First-principles data

Mo-Cr compound Mo3Cr5 (space group P4/mmm) | r²SCAN | cell volume per atom: 13.0 Å³/atom
rosiaite-type lead metaantimonate, -3% biaxial strain in the (0001) plane | LAK | cell volume per atom: 14.6 Å³/atom; vs measured: unstrained PbSb2O6 (P-31m): volume = 14.49 Å³/atom (diffraction)
Ag6 As1 O8 P1 (space group R3), -3% biaxial strain in the (10-10) plane | HSE06 | cell volume per atom: 14.1 Å³/atom
ordered InP0.25As0.25Sb0.5 (space group Aem2), at 2 GPa | GAM | cell volume per atom: 31.7 Å³/atom
titanium tin niobium selenide (TiSn2NbSe8) (space group P3m1), -3% biaxial strain in the (0001) plane | r2SCAN+D3(BJ) | cell volume per atom: 23.1 Å³/atom
Pd-Au compound PdAu4 (space group Immm) | HSE06 | cell volume per atom: 17.0 Å³/atom
Gd-Ni-In compound Gd2Ni2In (space group P4/mbm) | HSE06 | cell volume per atom: 20.4 Å³/atom
calcium lead telluride (CaPb2Te3) (space group I4/mmm) | HSE06 | cell volume per atom: 34.0 Å³/atom
Ta-Pd compound Ta6Pd7 (space group R-3m) | r²SCAN | cell volume per atom: 16.2 Å³/atom
sodium mercury gallium sulfide (NaHg2GaS4) (space group Fmm2) | PET-OMat-S (machine-learned potential) | cell volume per atom: 25.4 Å³/atom
V-Cu compound VCu3 (space group P63/mmc) | GGA-PBEsol | cell volume per atom: 12.1 Å³/atom
Li-Mg-Pd-Pb compound LiMgPdPb (space group F-43m) | vdW-DF3-opt1 | cell volume per atom: 17.8 Å³/atom
lanthanum lutetium oxide (LaLuO3) (space group Pnma) | SevenNet-0 (machine-learned potential) | cell volume per atom: 14.7 Å³/atom
Ni-Au-Sn compound NiAu2Sn4 (space group C2/m) | GGA-PBEsol | cell volume per atom: 21.4 Å³/atom
monoclinic benzene (C6H6), -1.5% biaxial strain in the (001) plane | r2SCAN+D3(BJ)-ATM | cell volume per atom: 9.2 Å³/atom; vs measured: unstrained C6H6 (P21/c): volume = 8.51 Å³/atom (296 K, diffraction)
PbTiAs2O8 (space group C2/m) | HSE06 | cell volume per atom: 14.3 Å³/atom